When BiLi₃Se₄ (Cmmm) is calculated with DFT-HSE06, the energy of formation is -0.69 eV/atom.

We ran PET-MAD-S 1.6 (machine-learned potential) on ZrHfY₄N₆ (C2/m) (-3.6% (001) biaxial strain) and found that its volume is 12.9 Å³/atom.

When A15 PdV₃ (Pm3̄n) is calculated with vdW-DF-C09, the volume is 13.5 Å³/atom. In the lab, it shows a volume of 13.96 Å³/atom (diffraction).

We ran DFT-HSE06 on CsRbAg2BrCl3 (Cm) and found that its theoretical smallest direct gap is 3.686 eV.